Task: estimate the PW91 result for an InGaN2(010) slab [Pmc21] (5.8 Å film).
Answer: E_vac − E_VBM 5.11 eV

Q: What does HSE06 give for a ferroelectric NaNO2(100) slab (8.9 Å film)?
A: The E_vac − E_VBM is 6.67 eV.

Q: What does WC give for an In2NP(110) slab [Pmc21] (16.6 Å film)?
A: The E_vac − E_VBM is 5.05 eV.

Task: estimate the PBE result for a PbCdSeTe(11-20) slab [R3m] (8.7 Å film).
Answer: E_vac − E_VBM 5.11 eV

Task: estimate the PBE result for a neutral S vacancy (site 1 of 2) in a sheet of W4S3O5 (36-atom cell) (remark: doubtful).
Answer: E_vac − E_VBM 5.21 eV

Task: estimate the r2SCAN result for a 2H-ZnSe(10-10) slab (6.9 Å film).
Answer: E_vac − E_VBM 5.95 eV
In experiments on ZnSe (F-43m), the ionisation energy is 6.82 eV (vacuum-cleaved surface).

Q: What does PBE+D3 give for a sheet of GeS2 [P42/nmc] (1 layer)?
A: The E_vac − E_VBM is 5.65 eV.

Q: What does PBE give for the (110) surface of Al3PN2 [Cmc21] (10.1 Å film)?
A: The E_vac − E_VBM is 5.62 eV.

Task: estimate the PBE result for the (10-10) surface of alpha-NaS [P-62m] (4.4 Å film).
Answer: E_vac − E_VBM 3.53 eV

Task: estimate the PBEsol result for a (10-10) film of BN (about 9 Å thick, with In for the outermost B).
Answer: E_vac − E_VBM 4.43 eV

Q: What does PBEsol give for a MgS2(11-20) slab [R-3m] (3.9 Å film)?
A: The E_vac − E_VBM is 5.63 eV.

Task: estimate the PBE+D3 result for a Na3Li3Sb2(11-20) slab [P3m1] (12.7 Å film).
Answer: E_vac − E_VBM 3.56 eV

Task: estimate the HSE06@PBE result for the (110) surface of chalcopyrite MgSiP2 [I-42d] (16.2 Å film).
Answer: E_vac − E_VBM 5.95 eV

Q: What does PBE+D3 give for an antifluorite Na2S(111) slab (15.1 Å film)?
A: The E_vac − E_VBM is 3.74 eV.

Q: What does WC give for a perovskite MgGeO3(001) slab (9.9 Å film)?
A: The E_vac − E_VBM is 6.79 eV.

Task: estimate the HSE06 result for a 2D sheet of SnS2.
Answer: E_vac − E_VBM 7.31 eV

Q: What does PBEsol give for the (001) surface of Ir2SbAsS2 [P21] (17.7 Å film)?
A: The E_vac − E_VBM is 5.01 eV.

Q: What does PBEsol give for a ScInN2(11-20) slab [P3m1] (3.6 Å film)?
A: The E_vac − E_VBM is 4.52 eV.

Q: What does PBEsol give for a Sr2HfZrO6(100) slab [I4/m] (11.5 Å film)?
A: The E_vac − E_VBM is 6.02 eV.

Q: What does PBE0@PBE give for the (001) surface of MgTa2O6 [P42/mnm] (4.6 Å film)?
A: The E_vac − E_VBM is 9.00 eV.

Q: What does PBEsol give for a TiO2-B(001) slab (12.5 Å film)?
A: The E_vac − E_VBM is 6.97 eV.
When TiO2 (P42/mnm) is measured, the ionisation energy is 7.57 eV (single crystal, (001) face, UPS work function plus XPS valence-band edge).

Q: What does LDA give for a diamond-cubic Ge(111) slab (16.3 Å film, hydrogen-capped)?
A: The E_vac − E_VBM is 4.46 eV.

Task: estimate the optB88-vdW result for a 2D sheet of 3R-WS2 (1 layer).
Answer: E_vac − E_VBM 6.04 eV
When WS2 (R3m) is measured, the ionisation energy is 5.74 eV (film, 1 layer).

Q: What does rev-vdW-DF2 give for a 2D sheet of HfZrSn2S8 [Pm] (1 layer)?
A: The E_vac − E_VBM is 6.76 eV.

Task: estimate the LDA result for a sheet of Bi2Sb4Te9 [Cm] (2 layers).
Answer: E_vac − E_VBM 4.95 eV

Q: What does r2SCAN give for the (100) surface of HfGeO4 [Cmmm] (6.6 Å film)?
A: The E_vac − E_VBM is 8.42 eV.

Task: estimate the PBEsol result for the (11-20) surface of Y2ScAlO6 [P-6m2] (5.3 Å film).
Answer: E_vac − E_VBM 4.87 eV

Task: estimate the optB88-vdW result for neutral antisite Te on the Se sublattice (site 1 of 3) in a sheet of InSb3Se3Te3 (20-atom cell) (remark: doubtful).
Answer: E_vac − E_VBM 5.47 eV

Task: estimate the PBEsol result for a diamond cubic Sn(110) slab (9.2 Å film, hydrogen-capped).
Answer: E_vac − E_VBM 4.51 eV

Task: estimate the PBEsol result for a 2D sheet of InSe.
Answer: E_vac − E_VBM 6.00 eV

Q: What does PBE+U give for the (010) surface of ZrTiO4 [P21/m] (7.7 Å film)?
A: The E_vac − E_VBM is 7.23 eV.

Task: estimate the BLYP result for a 2D sheet of Hf2Zr2Se5S3.
Answer: E_vac − E_VBM 5.57 eV